formula, space group, system, functional, remark, conduction band minimum below the vacuum level [eV], measured
BP, -, "thin film exposing the (110) face, about 10 Å thick, with As for the outermost P", PBEsol, -, 4.81, -
AgCl, P63mc, "(10-10) slab, 3.6 Å film", PBE, -, 3.67, AgCl (Fm-3m): electron affinity 3 eV
GaPO4, C2221, "(110) slab, 14.5 Å film", LDA, -, 4.59, -
YVO4, I41/amd, "(110) slab, 10.0 Å film", PBEsol, -, 4.83, -
CdPTe3, R-3, "two-dimensional structure, 1 layer", PBE, -, 4.23, -
As2Te3, C2/m, "two-dimensional structure, 2 layers", PBE+D3(BJ), -, 4.16, -
2H-GaAs, -, "(10-10) slab, 13.9 Å film", PBE+D3(BJ), -, 3.86, GaAs (F-43m): electron affinity 4.07 eV (300 K)
K2ClBr, R-3m, "(11-20) surface, 9.2 Å film", PBE+D4, -, 1.67, -
BaAg2SnS4, I222, "(010) surface, 7.1 Å film", r²SCAN, -, 3.88, -
CdS, P63/mmc, "(11-20) slab, 11.5 Å film", r2SCAN+D3(BJ), -, 4.61, "CdS (P63mc): electron affinity 4.8 eV (single crystal, photoemission)"
PbHgSeTe, P63mc, "two-dimensional structure, 1 layer", PBE+D3(BJ), doubtful, 5.37, -
scotlandite (PbSO3), -, "(010) slab, 5.4 Å film", LDA, -, 2.94, -